Computed values

Within r²SCAN+U, Na5Co7F24 (P-1) is found to have a lead of parallel spins over the best other order of -12 meV per magnetic atom. Within r2SCAN, PbFeO3 (#146) is found to have a largest atomic moment of 3.78 μB, a magnetisation of 0.00 T and a lead of parallel spins over the best other order of -255 meV per magnetic atom. Measurements on PbFeO3 (charge-ordered orthorhombic perovskite superstructure, Cmcm) find an ordered moment of 3.8 μB (for Fe, 2 K, neutron powder diffraction).